Zr2FeAl3 (P63/mmc)
functional: LDA
remark: not the ground state; doubtful
maximum site-projected spin moment: 0.002 Bohr magnetons

CdCr₂C (Cm), UUD spin structure
functional: r2SCAN
remark: doubtful
maximum site-projected spin moment: 2.492 Bohr magnetons
E − E(FM start): -92.48 meV per Cr atom

MnCu₂SiS₃Se (Cm), external pressure of 2.5 GPa
functional: rSCAN
maximum site-projected spin moment: 4.339 Bohr magnetons

DyCd₃ (I4/mmm), uniaxially strained by -1.2% along [110]
functional: PBEsol
remark: doubtful: the cells may differ in a second way, such as a distortion that only some of them made, so their differences needn't come from the stated change
maximum site-projected spin moment: 4.536 Bohr magnetons

Rb2CoF4 (I4/mmm), spins alternating (001) planes
functional: r2SCAN
maximum site-projected spin moment: 2.749 Bohr magnetons

NiK₄O₄ (C2/m)
functional: r2SCAN
maximum site-projected spin moment: 0.964 Bohr magnetons

C₁₂H₃₆Br₂P₄Tc (I4̄2m), external pressure of 3 GPa
functional: HSE06
maximum site-projected spin moment: 0.845 Bohr magnetons

RuFeCa₃O₈ (R3m)
functional: HSE06
maximum site-projected spin moment: 3.124 Bohr magnetons

Pt₇Co (Fm3̄m)
functional: r2SCAN
maximum site-projected spin moment: 2.363 Bohr magnetons
orbital moment of the most magnetic element: 0.043 Bohr magnetons
VRH Poisson's ratio: 0.361
polycrystalline longitudinal elastic wave velocity vl: 4.277 km/s
S-wave velocity of the polycrystalline material: 1.994 km/s
Debye temperature from elastic wave velocities: 271.3 K

β-O (R-3m), +1% biaxial strain in the (0001) plane
functional: LDA
maximum site-projected spin moment: 0.568 Bohr magnetons
ΔE vs. the undeformed cell: 0.203 meV atom⁻¹
⟨σ∥⟩ (tension positive): 0.217 GPa

FePdSb (P4/nmm), spins up-up-down-down
functional: LDA
maximum site-projected spin moment: 1.965 Bohr magnetons
relative energy ΔE (FM start = 0): 12.42 meV per Fe atom

VRb₂Br₅ (I4mm), uniaxially strained by -1.6% along [001]
functional: HSE06
maximum site-projected spin moment: 1.995 Bohr magnetons

CuCo₂Ca₂O₅ (Amm2), +1% (001) biaxial strain
functional: PBEsol
maximum site-projected spin moment: 1.524 Bohr magnetons

CrZrSb (Pnma)
functional: r²SCAN+rVV10
maximum site-projected spin moment: 3.403 Bohr magnetons

PbMnWO6 (P312), spins parallel
functional: HSE12s
maximum site-projected spin moment: 3.102 Bohr magnetons

LiCrTe2 (P-3m1), spins 120° spiral
functional: LDA
maximum site-projected spin moment: 2.996 Bohr magnetons
E − E(FM start): -1.772 meV per Cr atom
measured: LiCrTe2 (P-3m1): ordered moment = 3.09 μB (for Cr, 1.8 K, neutron powder diffraction)

CuHf₂Gd₈Sb₅ (I422)
functional: PBE+U
maximum site-projected spin moment: 7.140 Bohr magnetons

Pd₅Co (Cmmm), UUD spin structure
functional: LDA
maximum site-projected spin moment: 2.141 Bohr magnetons

InNi₄BaO₇ (F4̄3m), all spins aligned parallel
functional: PBEsol
maximum site-projected spin moment: 1.595 Bohr magnetons
average DOS within approximately ±0.4 eV of the Fermi level: 0.700 states/eV per atom
spin polarization ratio near the Fermi energy: -63.35 %

Ni₂CrHg₅O₈ (P4/mmm)
functional: HSEsol
maximum site-projected spin moment: 2.578 Bohr magnetons

perovskite TiFeO₃
functional: PBEsol
remark: not the ground state
maximum site-projected spin moment: 3.579 Bohr magnetons
measured: TiFeO3 (R-3): ordered moment = 4 μB (for Fe, approximate, neutron diffraction)

C₁₀H₁₀FeN₄O₁₀ (P1̄), external pressure of 1.5 GPa
functional: rVV10
maximum site-projected spin moment: 3.484 Bohr magnetons

Fe₃CaO₄ (Pm3̄m), 120° magnetic order
functional: HSE06
maximum site-projected spin moment: 3.520 Bohr magnetons
relative energy ΔE (FM start = 0): -4.680 meV per Fe atom

NiTiGe (P6̄m2), lattice fixed to that of TiIrGe
functional: OFR2
remark: doubtful
maximum site-projected spin moment: 0.001 Bohr magnetons

TaCrF₆ (I4/mmm)
functional: PBEsol
maximum site-projected spin moment: 4.005 Bohr magnetons

MoPbF₆ (P312), uniaxially strained by -3% along [0001]
functional: PBEsol+SOC
maximum site-projected spin moment: 1.656 Bohr magnetons
largest single-atom μ_orb (magnitude): 0.247 Bohr magnetons

CuP₂VS₆ (P2/c)
functional: M06-SX
remark: not the ground state
maximum site-projected spin moment: 1.997 Bohr magnetons

Sr2FeTaO6 (P4/mmm), +1% biaxial strain in the (001) plane
functional: HSE06
maximum site-projected spin moment: 4.252 Bohr magnetons

Ni2SiO4 (Fd-3m), -1% uniaxial strain along [111]
functional: WC
maximum site-projected spin moment: 1.560 Bohr magnetons
measured: unstrained Ni2SiO4 (Pnma): ordered moment = 2.03 μB (for Ni, 2 K, neutron powder diffraction)

Mn₂BaPSb (I4mm), AFM stacking of FM (100) layers
functional: PBEsol
maximum site-projected spin moment: 3.031 Bohr magnetons
energy relative to the FM-initialized state: -35.39 meV per Mn atom

MoO₂ (C2/m)
functional: HSE06
maximum site-projected spin moment: 1.998 Bohr magnetons

InMnAgTe₃ (Cm), UUD spin structure
functional: PBEsol+U
maximum site-projected spin moment: 4.486 Bohr magnetons
energy relative to the ferromagnetically initialized state: -8.119 meV per Mn atom